Simulation summary

With HSE06 hybrid DFT, we obtain for SiGe (space group P-3m1) (remark: without LO-TO splitting) a highest optical phonon frequency at Γ of 487 cm⁻¹. As measured, Si0.5Ge0.5 (diamond-type random alloy, Fd-3m) has a highest zone-centre phonon of 490 cm⁻¹ (film, 300 K, Raman scattering).